Crystal, Symmetry, System, Functional, Remark, Result, experiment
Zn₄Te₃S, P4̄3m, -, DFT (PBEsol), -, transverse speed of sound in a polycrystal 2.168 km/s; elastic Debye temperature 244.7 K, -
TaZr2C2N, P3m1, -, r2SCAN meta-GGA, -, volume 12.1 Å³ per atom, -
HfNi₂, Fd3̄m, cell parameters taken from HfW₂, DFT (PBE), -, computed band gap 0.00 eV, -
SrAlSiH, P3m1, -, GLLB-SC, -, mean electron mass 0.32 electron masses, -
wurtzite AlN, P63mc, -2% biaxial strain in the (0001) plane, DFT (PBE), -, mean electron mass 0.31 electron masses, -
SnTe, R3m, -, DFT (PBEsol), -, volume 31.1 Å³ per atom, SnTe (Fm-3m): volume = 31.45 Å³/atom (diffraction)
InGaTe2, P4/mmm, -, DFT (PBEsol), -, lattice constant a 4.251 Å; lattice constant c 5.987 Å; density 6.751 g/cm³; mean distance to the nearest neighbour 2.993 Å, -
AlB2-type HfB₂, P6/mmm, "ε_[0001] = -2.4%, uniaxial", DFT (PBEsol), doubtful, resistivity from phonons at 300 K (along c) 5.521 μΩ cm, "unstrained HfB2 (hexagonal, P6/mmm): resistivity = 8.8 μΩ cm (298 K)"
SrB₂, P6/mmm, -, r2SCAN+D3(BJ)-ATM, -, energy of formation 0.09 eV per atom, -
B1 NbC, -, at a pressure of 10 GPa, DFT (PBEsol), -, lattice constant a 4.406 Å; density 8.145 g/cm³; mean distance to the nearest neighbour 2.203 Å; shortest distance from Nb to its first shell of neighbours 2.203 Å; longest distance from Nb to its first shell of neighbours 2.203 Å; change in volume -2.899 %, "NbC (face-centred cubic, Fm-3m) at ambient pressure: density = 7.85 g/cm³; NbC (fcc, Fm-3m) at ambient pressure: a = 4.47 Å (298 K)"
NbCo₂Ga, P4/mmm, -, r2SCAN meta-GGA, -, resistivity from phonons at 300 K (in the basal plane) 16.44 μΩ cm; resistivity from phonons at 300 K (along c) 14.74 μΩ cm; electron-phonon coupling constant λ 0.720; electrons' mean free path at 300 K 8.216 nm, -
fluorite-type SrCl2, Fm-3m, -, GW (G₀W₀@PBE), -, computed band gap 7.63 eV, band gap = 7.5 eV (Cl K and L2)
Ru₂GeSi, P4/mmm, -, r2SCAN meta-GGA, -, volume 13.0 Å³ per atom, -
D022-TiGa₃, I4/mmm, under biaxial strain of +1% in the (001) plane, DFT (PBEsol), -, "density of states within about 0.2 eV of the Fermi level 0.379 states/eV per atom; mean Fermi velocity 5.280 10⁵ m/s; Drude plasma energy (mean over directions) 4.549 eV; Drude plasma energy (in the basal plane) 4.692 eV; Drude plasma energy (along c) 4.250 eV; resistivity times mean free path, ρλ (mean over directions) 14.41 10⁻¹⁶ Ω m²", -
Mg₃ZnO₄, Pm3̄m, under biaxial strain of -1% in the (001) plane, PBEsol+D3(BJ), doubtful, hole mass (harmonic mean over directions) 0.759 m_e, -
Mg3ZnTe4, P-43m, -, PET-OMAD-S (machine-learned potential), -, transverse speed of sound in a polycrystal 1.758 km/s; elastic Debye temperature 185.3 K, -
MgPbSe₂, R3̄m, -, DFT (PBEsol), -, bulk modulus 59 GPa, -
TiNbC, R3m, -, MACE-MPA-0 (machine-learned potential), -, lowest optical phonon at the zone centre (negative if imaginary) 182.0 cm⁻¹, -
HfNbGe₂, P4/mmm, -, PET-MAD-S 1.6 (machine-learned potential), -, elastic constant C44 19.64 GPa; Poisson's ratio (Hill average) 0.330; longitudinal speed of sound in a polycrystal 4.819 km/s; transverse speed of sound in a polycrystal 2.429 km/s; elastic Debye temperature 305.0 K, -
TlBiSe₂, R3̄m, -, PET-OMAD-S (machine-learned potential), -, shear modulus (Hill average) 19.01 GPa; Young's modulus (Hill average) 49.12 GPa; elastic constant C11 69.63 GPa; elastic constant C12 23.19 GPa; elastic constant C13 30.70 GPa; elastic constant C33 48.67 GPa, -
NaI, Fm-3m, at 1.5 GPa, PET-OMAD-S (machine-learned potential), -, longitudinal speed of sound in a polycrystal 3.043 km/s; transverse speed of sound in a polycrystal 1.639 km/s; elastic Debye temperature 174.5 K, "NaI (Fm-3m) at ambient pressure: longitudinal speed of sound = 2.72 km/s (298 K), Debye temperature = 164 K (calorimetric, near 0 K, from T^3 law); NaI (NaCl structure, Fm-3m) at ambient pressure: transverse speed of sound = 1.518 km/s (polycrystal, derived from elastic constants and density, VRH average)"
HfNiGe, F4̄3m, -, DFT (PBE), -, mean electron mass 0.64 electron masses, -
211 MAX phase Nb₂AlC, -, under biaxial strain of -1.5% in the (101̄0) plane, PET-OMat-S (machine-learned potential), -, volume 14.5 Å³ per atom, -
ScGa2AlN4, Cmmm, -, DFT-LDA, doubtful: the gap is so narrow that the bands may be inverted, hole mass (harmonic mean over directions) 0.421 m_e, -